Simulation summary

PET-MAD-S 1.6 (machine-learned potential) run on Ta2W2Ru (#12) finished: volume = 16.2 Å³ per atom
SevenNet-0 (machine-learned potential) run on MgGeP2 (I-42d), +2% biaxial strain in the (100) plane, other dimensions held finished: energy relative to the unstrained cell = 6.990 meV/atom, mean in-plane stress, positive in tension = 2.369 GPa
r2SCAN run on CsCoS2 (#71), -1.2% axial strain in the [001] direction finished: lattice constant a = 5.383 Å, lattice constant b = 7.230 Å, lattice constant c = 12.00 Å, density = 3.641 g/cm³, mean distance to the nearest neighbour = 2.534 Å, shortest distance from Cs to its first shell of neighbours = 3.482 Å
MS0 run on YTiGe (P4/nmm) finished: formation energy = -0.75 eV per atom
PBEsol+D3(BJ) run on InB4NSb4 (R3m) finished: calculated band gap = 0.00 eV
HSE06 run on CoNiB2 (#31) finished: formation energy = -0.16 eV per atom
r2SCAN run on arsenopyrite-type IrN2, +2.4% axial strain along [010] at fixed cross-section finished: calculated band gap = 0.53 eV
r2SCAN+D3(BJ)-ATM run on ScSeO (#64) finished: density of states within about 0.4 eV of the Fermi level = 0.157 states/eV per atom
HSE06 run on MgCd3Te2S2 (#42) finished: calculated band gap = 1.70 eV
r2SCAN run on perovskite YRuO3 finished: density of states within about 0.4 eV of the Fermi level = 0.356 states/eV per atom, spin polarisation near the Fermi level = -73.88 %, shear modulus (Hill average) = 69.57 GPa, Young's modulus (Hill average) = 187.3 GPa, largest spin moment on one atom = 0.671 μB, Poisson's ratio (Hill average) = 0.346; vs experiment: ordered moment 0.33 μB (for Ru, 1.7 K, neutron powder diffraction)
r2SCAN run on MgYScHfO6 (#146), biaxially strained by -3.6% in the (0001) plane finished: lattice constant a = 5.243 Å, lattice constant c = 14.65 Å, density = 6.179 g/cm³, mean distance to the nearest neighbour = 2.029 Å, shortest distance from Hf to its first shell of neighbours = 2.009 Å, longest distance from Hf to its first shell of neighbours = 2.150 Å
BEEF-vdW run on NbPSe (#71) finished: density of states within about 0.2 eV of the Fermi level = 0.481 states/eV per atom
r2SCAN+rVV10 run on Mn2GaGe (#107) finished: formation energy = -0.07 eV per atom
SCAN0 run on AgAlO2 (Pna21), +4.5% uniaxial strain along [001], other dimensions held finished: calculated smallest direct gap = 3.501 eV
r2SCAN+rVV10 run on CsRb2InBr2Cl2 (#10) finished: volume = 38.5 Å³ per atom
optPBE-vdW run on Si2Sb2TeSe5 (#1) finished: formation energy = -0.30 eV per atom
EV93 run on Bi2SO6 (#68) finished: mean electronic relative permittivity = 4.848, long-wavelength refractive index (mean over directions) = 2.202
evGW0@PBEsol run on CsTlInNbTe4 (#23) (remark: doubtful: the step to a band edge, which was taken from another method's bands, may not hold here) finished: calculated band gap = 2.05 eV
PBEsol run on Hg4Zn4S7Se (#156) finished: elastic constant C44 = 18.16 GPa, Poisson's ratio (Hill average) = 0.353, longitudinal speed of sound in a polycrystal = 3.836 km/s, transverse speed of sound in a polycrystal = 1.828 km/s, elastic Debye temperature = 216.8 K
r2SCAN run on Na4H2O2BrCl (Pm), -1% uniaxial strain along [010] finished: lowest optical phonon at the zone centre (negative if imaginary) = 65.42 cm⁻¹
HSE06 run on Cd2Sn2As2BiSb (#5) finished: volume = 32.2 Å³ per atom
PBEsol run on PNbO4 (#63) finished: hole mass (harmonic mean over directions) = 1.593 m_e
MACE-MPA-0 (machine-learned potential) run on Sc3Pd2Pt (#123) finished: elastic constant C44 = 45.82 GPa, Poisson's ratio (Hill average) = 0.351, longitudinal speed of sound in a polycrystal = 4.364 km/s, transverse speed of sound in a polycrystal = 2.093 km/s, elastic Debye temperature = 266.9 K
PBEsol run on Ni5Ag (P4/mmm) finished: lowest optical phonon at the zone centre (negative if imaginary) = 90.19 cm⁻¹